{"formula": "Cr2Cl5", "sg": "C2/c", "xc": "LDA", "ΔH_f [eV atom⁻¹]": -1.13}
{"formula": "hcp Al", "case": "-0.5% isotropic strain within the (0001) plane", "xc": "PET-OMat-S (machine-learned potential)", "volume per atom [A^3/atom]": 16.4, "experiment": "unstrained Al (Fm-3m): volume 16.41 Å³/atom (diffraction)"}
{"formula": "cubic perovskite Cl₃CsHg", "xc": "SCAN", "bulk modulus B_0 [GPa]": 35}
{"formula": "wurtzite MgTe", "case": "(0001) in-plane biaxial strain of +1%, no out-of-plane cell relaxation", "xc": "r²SCAN", "directionally averaged hole effective mass (harmonic mean) [mₑ]": 0.510, "E_strain [meV/atom]": 1.755, "direction-averaged in-plane stress σ_ip (positive for tension) [GPa]": 0.848}
{"formula": "Ni2NBr", "sg": "P-4m2", "xc": "revTPSS", "density of electronic states g(E) within roughly 0.2 eV on either side of the Fermi level [states/eV per atom]": 0.722, "Fermi-surface average of v_F [10⁵ m/s]": 2.331}
{"formula": "ordered IrPdGe₀.₅Si₀.₅", "sg": "P3m1", "case": "+1.5% isotropic strain within the (101̄0) plane", "xc": "PBE", "lattice parameter c [Å]": 6.294, "density [g/cm³]": 12.56, "⟨d_NN⟩ [Å]": 2.462, "shortest Ge–neighbor distance in the first coordination shell [Å]": 2.456, "first-shell Ge bond distance (max.) [Å]": 2.578, "out-of-plane strain ε_⊥ for the (101̄0) orientation [%]": -1.739}
{"formula": "wurtzite BP", "case": "uniaxial strain ∥ [112̄0]: +3%, transverse dimensions constant", "xc": "PBE", "lowest q = 0 optical phonon frequency ν_opt (minus sign if imaginary) [cm⁻¹]": 212.7}
{"formula": "BiHf₂KO₆", "sg": "Amm2", "case": "at p = 15 GPa", "xc": "r²SCAN", "volume per atom [A^3/atom]": 12.9}